DFT results

EAM (force field) run on TaCu3 [Pm-3m, No. 221], on the lattice of TaCo3 finished: lowest optical-branch frequency at the BZ center (negative for an imaginary mode) = 142.0 cm⁻¹
DFT (LDA) run on zirconium(IV) sulfide (ZrS2) [P6_3mc, No. 186] finished: lowest optical-branch frequency at the BZ center (negative for an imaginary mode) = 22.48 cm⁻¹
PET-OMAD-S (machine-learned potential) run on β-lead(IV) oxide, +1.2% biaxial strain in the (100) plane finished: lowest optical-branch frequency at the BZ center (negative for an imaginary mode) = 84.68 cm⁻¹
DFT (r2SCAN) run on VZn2Al [P4/mmm, No. 123] finished: lowest optical-branch frequency at the BZ center (negative for an imaginary mode) = 167.7 cm⁻¹
GFN1-xTB (tight binding) run on wurtzite indium(III) nitride [P6_3mc, No. 186] finished: lowest optical-branch frequency at the BZ center (negative for an imaginary mode) = 67.90 cm⁻¹
PET-OMat-S+D3(BJ) (machine-learned potential) run on RbLiSnCl6 [P312], -0.8% biaxial strain in the (0001) plane finished: lowest optical-branch frequency at the BZ center (negative for an imaginary mode) = 51.21 cm⁻¹
DFT-PBEsol run on PbCd4Se5 [Imm2, No. 44], +1.8% shear strain between [100] and [010] finished: lowest optical-branch frequency at the BZ center (negative for an imaginary mode) = 16.88 cm⁻¹
DFT (r2SCAN) run on AgGeBi [P3m1, No. 156] (remark: doubtful: the cell's symmetry or starting geometry may have kept it from a lower structure) finished: lowest optical-branch frequency at the BZ center (negative for an imaginary mode) = 51.17 cm⁻¹
PET-OMAD-S (machine-learned potential) run on Ga5Al2P3Sb4 [R3m] finished: lowest optical-branch frequency at the BZ center (negative for an imaginary mode) = 28.06 cm⁻¹
SevenNet-l3i5 (machine-learned potential) run on Ba4SbTe2Cl [I4/mmm, No. 139] finished: lowest optical-branch frequency at the BZ center (negative for an imaginary mode) = -68.45 cm⁻¹
DFT-PBEsol run on wurtzite carborundum, +1.6% biaxial strain in the (11-20) plane finished: lowest optical-branch frequency at the BZ center (negative for an imaginary mode) = 252.6 cm⁻¹, mean electronic dielectric constant ε_∞ = 7.238, n_avg (long-wavelength limit, mean over directions) = 2.690 [expt.: unstrained SiC (2H, P63mc): refractive index = 2.6686 (at 500 nm); unstrained SiC (P63mc): electronic permittivity = 6.84 (along c, long-wavelength limit of Cauchy fit to measured indices)]
DFT-PBEsol run on Ag2HgSiTe4 [Pmn2_1, No. 31] finished: lowest optical-branch frequency at the BZ center (negative for an imaginary mode) = 19.86 cm⁻¹
PET-OMAD-S (machine-learned potential) run on TaNb2Mo2Rh [I4mm, No. 107], at 12 GPa finished: lowest optical-branch frequency at the BZ center (negative for an imaginary mode) = 79.78 cm⁻¹
PET-OMAD-S (machine-learned potential) run on Au2In3Sn [R3m, No. 160] finished: lowest optical-branch frequency at the BZ center (negative for an imaginary mode) = 27.21 cm⁻¹
DFT-PBEsol run on chalcopyrite ZnSnAs2 [I-42d], -0.8% uniaxial strain along [001] finished: lowest optical-branch frequency at the BZ center (negative for an imaginary mode) = 58.69 cm⁻¹
DFT (r2SCAN) run on CdMg3ZnS2Te3 [Cm, No. 8] finished: lowest optical-branch frequency at the BZ center (negative for an imaginary mode) = 46.15 cm⁻¹, mean electronic dielectric constant ε_∞ = 5.418, n_avg (long-wavelength limit, mean over directions) = 2.328